When GaAl2N3 (P-3m1, #164) ((10-10) plane strained biaxially by +2.4%) is calculated with HSE06@PBE, the calculated smallest direct gap is 4.945 eV. As measured, GaAl2N3 (alloy, P63mc) has a band gap of 4.87 eV (film, optical transmittance and reflectance).
We ran PBEsol+U on HfZr2TiO8 (P2, #3) ([010], [001] shear strain component = +1.5%) and found that its calculated smallest direct gap is 3.192 eV.
When Sn3SO6 (Cmcm) (on the lattice of Pb3SO6) is calculated with HSE06@PBE, the calculated smallest direct gap is 3.729 eV.
When LiHS (Pmc2_1, #26) (uniaxially strained by -3% along [010], zero transverse strain) is calculated with PBE+D3(BJ), the calculated smallest direct gap is 3.402 eV.